Calculated properties

Crystal & Symmetry & experimental value & Functional & E$_{form}$ [eV atom⁻¹] \\
\hline
NiBi$_3$ & Pnma & formation enthalpy = -8.001 kJ/mol, or -0.02073 eV/atom (298.15 K, solution calorimetry in liquid Bi) & r2SCAN+rVV10 & 0.0 \\